Formula & Space group & Case & Theory & Remark & Result & expt. \\
\hline
NbWS4 & - & sheet & MACE-MPA-0 (machine-learned potential) & - & lowest optical-branch frequency at the BZ center (negative for an imaginary mode) 103.9 cm⁻¹ & - \\
Na4Fe3NiO8 & R-3m & - & r2SCAN & - & magnetic moment 1.00 μB per atom & - \\
ordered W$_{0.5}$Mo$_{0.5}$S$_2$ & R3m & +3% strain applied along the [11$\bar{2}$0] axis & vdW-DF-C09 & - & effective mass of electrons 0.65 m0 & - \\
h-boron nitride & - & - & GW (G0W0 from LDA) & - & computed E$_g$^dir 4.959 eV & BN (hexagonal (layered), P63/mmc): smallest direct gap = 6.42 eV (film, 300 K, photocurrent excitation spectroscopy) \\
CdAl$_2$SnO$_6$ & P$\bar{3}$m1 & - & rev-vdW-DF2 & - & elastic constant C$_{44}$ 59.09 GPa; Poisson's ratio (Voigt–Reuss–Hill average) 0.284 & - \\
NiAs-type molybdenum mononitride & P6$_3$/mmc & (0001) plane strained biaxially by -0.5% & SevenNet-l3i5 (machine-learned potential) & - & volume per atom 10.1 Å³ per atom & unstrained MoN (P63mc): volume = 10.01 Å³/atom (diffraction) \\
ZrSi$_5$C$_4$Ge$_2$ & R3 & - & MACE-MPA-0 (machine-learned potential) & - & G$_H$ 51.31 GPa; polycrystalline Young's modulus (Hill) 134.3 GPa; elastic constant C$_{11}$ 184.5 GPa; elastic constant C$_{12}$ 95.96 GPa; elastic constant C$_{13}$ 65.24 GPa; elastic constant C$_{33}$ 232.5 GPa & - \\
ordered Sn$_{0.25}$Si$_{0.75}$C & P3m1 & - & GW (G0W0 from PBE) & - & computed E$_g$ 1.72 eV & - \\
Ti$_4$VCN$_4$ & R3m & +1% strain along [0001], no Poisson relaxation & PBE & - & mean nearest-neighbour distance 2.112 Å; shortest C–X distance (X in the first shell) 2.076 Å; longest center-to-vertex distance in the C coordination polyhedron 2.126 Å & - \\
Ga4TeSe3 & P3m1 & +2.25% uniaxial strain along [11-20] & rVV10 & - & lowest optical-branch frequency at the BZ center (negative for an imaginary mode) 16.00 cm⁻¹ & - \\
ZrPdGeSi & Pm & on the lattice of ZrNiGeSi & PBEsol & - & electronic density of states near the Fermi level (within about 0.2 eV) 0.492 states/eV per atom & - \\
HfZrTaN$_3$ & P$\bar{3}$m1 & - & LAK & - & electronic density of states near the Fermi level (within about 0.4 eV) 0.356 states/eV per atom & - \\
Cd$_3$S$_2$Se & P2/m & - & LDA & - & E$_f$ -0.54 eV atom⁻¹ & - \\
WTe2 & - & sheet & revPBE & - & ionization potential (IP) 4.60 eV & - \\
ordered Sn$_{0.25}$Si$_{0.75}$ & P3m1 & +1.6% strain along [11$\bar{2}$0], no Poisson relaxation & PBE0 & doubtful: it includes the strain energy of another functional's geometry & ΔE vs. the undeformed cell -2.662 meV/atom & - \\
HfGeSi$_2$Se$_8$ & P3m1 & - & r2SCAN & - & E$_f$ -0.11 eV atom⁻¹ & - \\
WCrSe$_4$ & P$\bar{6}$m2 & [1$\bar{1}$00]–[0001] shear strain: +1.5% & GW (G0W0 from PBE) & - & computed E$_g$ 0.95 eV & - \\
Sn$_2$CGe & P$\bar{4}$m2 & - & SevenNet-l3i5 (machine-learned potential) & - & volume per atom 22.3 Å³ per atom & - \\
NiSnO2Cl2 & - & sheet, +1.5% uniaxial strain along a shortest lattice vector, other dimensions held & PBE+U & - & largest local magnetic moment (spin contribution) 1.735 μB & - \\
CuCNS & P63mc & - & PBEsol & - & cell parameter a 3.762 Å; unit-cell edge length c 10.86 Å; crystal density 3.033 g/cm^3; mean nearest-neighbour distance 1.468 Å & a = 3.85, c = 10.938 Å; CuCNS (phase not stated): density = 2843 kg/m³, or 2.843 g/cm³ (298 K) \\
HfTi3O8 & C2/m & +1% biaxial strain in the (100) plane & PBEsol & doubtful & effective mass of electrons 0.91 m0 & - \\
RbNb2O6 & Fd-3m & - & PET-OMat-S (machine-learned potential) & - & volume per atom 16.9 Å³ per atom & - \\
Mg3ZnTe4 & P-43m & +1% biaxial strain in the (111) plane & TPSS & - & volume per atom 33.3 Å³ per atom & - \\
Ba$_3$HfTi$_2$O$_9$ & Amm2 & +1% strain applied along the [001] axis & PBE & - & cell parameter a 4.074 Å; b 17.36 Å; unit-cell edge length c 5.855 Å; crystal density 6.658 g/cm^3; mean nearest-neighbour distance 2.133 Å; shortest Hf–X distance (X in the first shell) 2.042 Å & - \\
CaH$_{12}$O$_6$Br$_2$ & P321 & - & AM05 & - & effective mass of electrons 0.41 m0 & - \\
Mn$_2$Fe$_4$CdPb & R$\bar{3}$m & fixed Mn$_2$Fe$_4$CdGe cell & PBEsol & - & electronic density of states near the Fermi level (within about 0.2 eV) 1.329 states/eV per atom; spin polarization near the Fermi level -25.36 %; largest local magnetic moment (spin contribution) 2.243 μB & - \\
Sr$_2$Fe$_2$Al & C2 & - & PBE & - & volume per atom 24.9 Å³ per atom & - \\
ordered Zr$_{0.5}$Ti$_{0.5}$O$_2$ & P$\bar{4}$m2 & pressure: 5 GPa & rigid-ion Morse (force field) & - & lowest optical-branch frequency at the BZ center (negative for an imaginary mode) -169.9 cm⁻¹ & - \\
ordered Ge$_{0.25}$Si$_{0.75}$O$_2$ & C2 & (001) plane strained biaxially by +2% & LAK & - & effective mass of electrons 0.54 m0 & - \\
Zn$_2$SnSiO$_6$ & R3 & (0001) plane strained biaxially by -2.4% & PW91 & doubtful & harmonic mean of the directional hole effective masses 1.815 m0 & - \\
cubic strontium titanate & - & (001) plane strained biaxially by +0.75% & PBEsol & - & volume per atom 12.0 Å³ per atom & unstrained SrTiO3 (Pm-3m): volume = 11.91 Å³/atom (diffraction) \\
SmNi2Zn2 & P4/nmm, #129 & - & PBE & - & E$_f$ -0.32 eV atom⁻¹ & - \\